Simulation summary

W2IrPt [Pmmm] / GGA-PBEsol / wavenumber of the lowest-lying optical phonon at the Brillouin zone centre (negative if imaginary) 110.3 1/cm / λ_e-ph 0.555 / average distance an electron travels between collisions at 300 K 7.322 nm
Al3As2Bi [Imm2], using the Al3As2Sb cell parameters / DD-RSH-CAM / calculated band gap 1.2 eV
ordered CuGa0.5Al0.5Se2 [I-42m] / WC / V/N 22 Å³/atom
Ti6O [P-31m], under uniaxial strain of +3.6% in the [0001] direction / GGA-PBEsol / V/N 15 Å³/atom; vs measured: unstrained Ti6O (P-31m): volume = 15.43 Å³/atom (diffraction)
Au2SnSb [R3m] / GGA-PBEsol / orientationally averaged ρλ figure of merit 9.741 10⁻¹⁶ Ω m² / ab-plane ρ × λ 10.57 10⁻¹⁶ Ω m² / out-of-plane (c-axis) ρλ product 8.423 10⁻¹⁶ Ω m² / ν_H 0.424 / v_L (polycrystal) 3.068 km s⁻¹ / transverse acoustic velocity v_T in polycrystalline form 1.116 km s⁻¹
Ta2WCN2 [Amm2] / r2SCAN meta-GGA / density of states within about 0.2 eV of the Fermi energy 0.060 states/eV per atom / Drude plasma energy ħω_p averaged over directions 1.673 eV / orientationally averaged ρλ figure of merit 90.45 10⁻¹⁶ Ω m²
ordered Mg0.5Hg0.5S [Pmc21] / GGA-PBEsol (remark: doubtful) / low-frequency dielectric constant 11
LiO [P42/mmc], using the AgO cell parameters / HSE06 hybrid DFT / density of states within about 0.2 eV of the Fermi energy 0.673 states/eV per atom / mean magnitude of the group velocity on the Fermi surface 3.271 10⁵ m/s
In5GaP5Bi [Pmm2] / PET-MAD-S 1.6 (machine-learned potential) / V/N 26 Å³/atom
ordered La2S2Te0.5Se0.5 [C2/m] / GGA-PBEsol / arithmetic mean of the Voigt and Reuss shear moduli 14.02 GPa / modulus of elasticity (Hill average) 38.38 GPa / maximum zone-centre phonon frequency ω_max of the modelled cell 288.8 1/cm / ν_H 0.369 / v_L (polycrystal) 3.909 km s⁻¹ / transverse acoustic velocity v_T in polycrystalline form 1.782 km s⁻¹
ordered Mg0.8Zn0.2Te [I-4m2] / GGA-PBEsol / bulk modulus B_0 39 GPa
MgPb4Te2S2Se [C2/m] / HSE06 hybrid DFT / calculated band gap 1.0 eV
CuAlBr4 [I-4] / PET-OMAD-S+D3(BJ) (machine-learned potential) / V/N 26 Å³/atom; vs measured: CuAlBr4 (P-42c): volume = 29.04 Å³/atom (293 K, diffraction)
CdSnPAs [I212121] / r2SCAN meta-GGA / transverse acoustic velocity v_T in polycrystalline form 2.348 km s⁻¹ / θ_D from the mean sound velocity 260.4 K
Lu2ZnSb [Amm2] / HISS+SOC / density of states within about 0.2 eV of the Fermi energy 0.425 states/eV per atom / mean magnitude of the group velocity on the Fermi surface 5.228 10⁵ m/s
Sc2P [P4/nmm], using the Sc2As cell parameters / r2SCAN meta-GGA / avg. NN distance r_NN 2.776 Å / mean bond length between the P site and its 9 nearest neighbours 2.861 Å
anti-CdI2-type Ti2O [P-3m1] / r2SCAN+D3(BJ)-ATM / V/N 12 Å³/atom
RuB [P-6m2] / GGA-PBEsol / density of states within about 0.2 eV of the Fermi energy 0.271 states/eV per atom / mean magnitude of the group velocity on the Fermi surface 6.712 10⁵ m/s / Drude plasma energy ħω_p averaged over directions 5.880 eV / free-carrier plasma energy in the ab plane 6.702 eV / intraband plasma energy for polarisation parallel to the c axis 3.725 eV / orientationally averaged ρλ figure of merit 10.43 10⁻¹⁶ Ω m²
MgSc2GeN4 [I-42m] / r2SCAN meta-GGA / average electron effective mass 0.43 m_0
CaLaPtCu [P3m1] / HSE03+SOC / V/N 26 Å³/atom
LaZrBiO6 [P312] / MACE-MPA-0 (machine-learned potential) / bulk modulus B_0 115 GPa
Zr6Ag3AlIn2 [Cmmm] / r2SCAN meta-GGA / avg. distance from In to its 12 NNs 3.090 Å
CaCuRuGe2 [I-4m2] / DFT-LDA / density of states within about 0.2 eV of the Fermi energy 0.571 states/eV per atom
ordered Sr0.5Ca0.5AgP [P-3m1] / GGA-PBEsol / wavenumber of the lowest-lying optical phonon at the Brillouin zone centre (negative if imaginary) 69.60 1/cm / orientation-averaged phonon thermal conductivity at 300 K 3.062 W/m·K / lattice thermal conductivity perpendicular to the c axis at 300 K 3.544 W/m·K / lattice thermal conductivity in the c direction at 300 K 2.100 W/m·K / κ_l,avg (300 K, no isotope scattering) 3.082 W/m·K